DFT results

| formula | space group | system | method | remark | result | observed |
|---|---|---|---|---|---|---|
| Ag2Cu3Zn | P4/mmm | - | HSE06 | - | cell volume per atom 14.3 Å3/atom | - |
| BaAsH | R3m | on the lattice of BaPH | HSE06 | - | calculated smallest valence-to-conduction band gap at the same k-point 1.770 eV | - |
| AgPS | Pnma | +2.4% biaxial strain parallel to (001) | r2SCAN | - | calculated bandgap energy 0.26 eV | - |
| NbWB | Cmcm | - | PBEsol | doubtful | isotropically averaged Drude plasma energy 4.425 eV | - |
| Ru3Al2Si | P4/mmm | - | HSE06 | - | density of states within about 0.2 eV of the Fermi energy 0.364 states/eV per atom; shear modulus (VRH average) 133.8 GPa; Young's modulus (Voigt–Reuss–Hill average) 339.9 GPa; C11 465.6 GPa; C12 140.2 GPa; C13 144.1 GPa | - |
| NbNi2Al | P63/mmc | - | r2SCAN | doubtful | ab-plane electron-phonon resistivity at 300 K 64.76 uOhm cm; ρph(300 K) along c 82.75 uOhm cm; total EPC strength λ 0.518; electron mean free path at 300 K 8.580 nm | NbNi2Al (Fm-3m): electron–phonon coupling constant = 0.514 (by McMillan's formula, quoted from da Rocha 1999) |
| Sr2Al3GaS4Se4 | Pm | - | PBEsol | - | formation enthalpy -1.31 eV per atom | - |
| 1T-NbTe2 | P-3m1 | - | r²SCAN+D3(BJ) | without LO-TO splitting | highest optical phonon frequency at Γ 264 1/cm | NbTe2 (monoclinic distorted 1T, C2/m): highest zone-centre phonon = 254.1 cm⁻¹ (Raman spectroscopy) |
| Ba2AlBiO6 | Fm-3m | - | PBEsol | - | cell volume per atom 13.3 Å3/atom | - |
| AlB3N4 | P-43m | uniaxially strained by -1.5% along [111] | HSE06 | - | calculated smallest valence-to-conduction band gap at the same k-point 4.940 eV | - |
| Pd3Ir3GeSi2 | P-6 | - | r2SCAN | - | formation enthalpy -0.47 eV per atom | - |
| TaNb2Sb3 | Imm2 | at p = 3 GPa | r2SCAN | - | lowest zone-center optical phonon frequency (negative if imaginary) 43.23 1/cm | - |